DFT results

Q: What does r²SCAN give for Mn₄ZrCaSi₄ (P4/mmm, tetragonal)?
A: The cell volume per atom is 15.3 Å³ per atom.

Task: estimate the r²SCAN+U result for a (331)-oriented surface of fluorite-type MnF₂.
Answer: specific surface energy 0.57 J/m^2

Task: estimate the r²SCAN result for the (310) surface of K3SbS4 (I-43m) (remark: perhaps lowered by a distortion).
Answer: specific surface energy 0.40 J/m^2

Q: What does r²SCAN give for a (100)-oriented surface of CaBe2Ge2-type Pt₂BaAs₂?
A: The specific surface energy is 0.58 J/m^2.

Q: What does r²SCAN give for a (011)-oriented surface of PbBa₂O₃ (P2₁/c, monoclinic)?
A: The specific surface energy is 0.33 J/m^2.

Task: estimate the GGA-PBEsol result for SnAlNi₆ (P4/mmm, tetragonal) (compare: elements).
Answer: PBEsol equilibrium volume 11.67 Å³ per atom, PBEsol formation enthalpy ΔHf at 0 K -0.320 eV per atom and largest atomic magnetic moment calculated with the PBEsol functional 0.23 μ_B

Q: What does r²SCAN give for Sn₂GaFe₃ (P6/mmm, hexagonal)?
A: The mass density is 7.66 g/cm³, the energy relative to competing phases is 86 meV/atom, the cohesive energy Ec is 3.89 eV per atom and the DOS at EF is 0.31 per eV per atom.

Q: What does r²SCAN give for a (111)-oriented surface of Pt₇Sc₄Si₂ (Pbam, orthorhombic)?
A: The specific surface energy is 1.84 J/m^2.

Q: What does r²SCAN give for RuCoMn₆ (C2/m, monoclinic) (remark: the magnetic order is undecided)?
A: The total magnetic moment per atom is 0.00 μB/atom.

Q: What does diffusion Monte Carlo on cohesion (with LDA's fixed nodes) give for wurtzite AlN (P63mc)?
A: The atomisation energy per atom calculated with diffusion QMC is 5.80 eV per atom.
When it is measured, the cohesive energy is 267 kcal/mol.

Q: What does HSE give for SnGa₂O₄ (Ama2, orthorhombic)?
A: The computed band gap Eg is 4.17 eV.

Task: estimate the r²SCAN result for NiLaPN (P4/nmm, tetragonal).
Answer: bulk modulus B 158 GPa

Task: estimate the r²SCAN result for Sn₂GaGd (P4/mmm, tetragonal).
Answer: enthalpy of formation -0.46 eV per atom

Task: estimate the r²SCAN result for a (013)-oriented surface of Th₃La₃Si₄ (Amm2, orthorhombic).
Answer: specific surface energy 1.23 J/m^2

Task: estimate the r²SCAN result for Al₂Tb₃Li (P3̄m1, trigonal).
Answer: cell volume per atom 24.1 Å³ per atom

Q: What does r²SCAN give for the (010) surface of Li2Nd3In4 (Amm2)?
A: The specific surface energy is 0.95 J/m^2.

Q: What does r²SCAN give for SnMg₂GeN₄ (I4̄2m, tetragonal)?
A: The enthalpy of formation is -0.56 eV per atom.

Q: What does r²SCAN+rVV10 give for a (101̄0)-oriented surface of TaCsTe₃ (P6₃/mmc, hexagonal)?
A: The specific surface energy is 0.18 J/m^2.

Task: estimate the r²SCAN result for marokite-type Mn₃O₄.
Answer: shear modulus μ 63 GPa and E 168 GPa

Q: What does r²SCAN give for BaHfP₂O₈ (P3̄m1, trigonal)?
A: The cell volume per atom is 15.0 Å³ per atom.

Q: What does r²SCAN+rVV10 give for Bi₂Ba₄O (I4mm, tetragonal)?
A: The mass density is 6.29 g/cm³, the energy relative to competing phases is -60 meV/atom and the cohesive energy Ec is 4.14 eV per atom.

Q: What does HSE give for SnHf₃O₈ (P2, monoclinic)?
A: The computed band gap Eg is 5.51 eV.

Q: What does r²SCAN+U+rVV10 give for CuCaF₄ (I4/mcm, tetragonal)?
A: The bulk modulus B is 92 GPa.

Task: estimate the HSE result for Li3TaO4 (P2/c).
Answer: computed band gap Eg 6.30 eV
When Li3TaO4 (alloy, Fm-3m) is measured, the band gap is 4.65 eV.

Q: What does r²SCAN give for half-Heusler SnCoNb?
A: The bulk modulus B is 169 GPa.

Task: estimate the r²SCAN+rVV10 result for C₆H₃O₄N₂Cl (P2₁/c, monoclinic).
Answer: bulk modulus B 13 GPa

Q: What does r²SCAN give for a (102)-oriented surface of BeCdO₂ (I4̄2d, tetragonal)?
A: The specific surface energy is 1.11 J/m^2.

Q: What does r²SCAN give for a (111)-oriented surface of CoEuGe₃ (I4mm, tetragonal)?
A: The specific surface energy is 1.14 J/m^2.

Task: estimate the r²SCAN result for a (011)-oriented surface of AlFe₃Mn (P2₁/c, monoclinic).
Answer: vacuum work function 3.99 eV

Task: estimate the r²SCAN result for Co2CrAl (Fm-3m).
Answer: mass density 7.19 g/cm³, energy relative to competing phases 74 meV/atom, cohesive energy Ec 4.33 eV per atom and DOS at EF 0.53 per eV per atom

Task: estimate the derived from the RPA on formation and cohesion (on r²SCAN's orbitals) result for La₃Te₄ (I4̄3d, cubic).
Answer: compound formation energy per tellurium atom in the random phase approximation -2.98 eV

Q: What does r²SCAN+rVV10 give for AuPdO₂ (P2/m, monoclinic)?
A: The enthalpy of formation is -0.34 eV per atom.